Simulation summary

* cubic Li3InV2O8 (lithium indium vanadium oxide) in P4332: DFT-r2SCAN volume 10.4 Å³ per atom
* monoclinic BiV2O4 (bismuth vanadium oxide) in Cc: DFT-r2SCAN volume 15.3 Å³ per atom
* VZn in P4/nmm: DFT-r2SCAN volume 14.0 Å³ per atom
* triclinic Ag8Mn7PoF48 in P1: r²SCAN+U volume 13.1 Å³ per atom
* orthorhombic ScAsS in Cmce: DFT-r2SCAN volume 18.2 Å³ per atom
* PbCu16Cd8Si7Te32 in P-42m: HSEsol volume 27.6 Å³ per atom
* tetragonal Co2Ni5Si (cobalt nickel silicide) in P4/mmm: DFT-r2SCAN volume 10.6 Å³ per atom
* orthorhombic Hf2SnO5 (hafnium tin oxide) in Pca21: DFT-r2SCAN volume 13.1 Å³ per atom
* Rb2MgSnS4 in I-42m: r²SCAN+rVV10 volume 26.4 Å³ per atom
* orthorhombic NiTe2O5 in Pbcn: r²SCAN+U volume 14.4 Å³ per atom; vs experiment: NiTe2O5 (Pnma): volume = 14.20 Å³/atom (diffraction)
* TeClF5 in P1: r²SCAN+rVV10 volume 16.8 Å³ per atom
* monoclinic RbBi3O5 (rubidium bismuth oxide) in P21/c: DFT-r2SCAN volume 19.6 Å³ per atom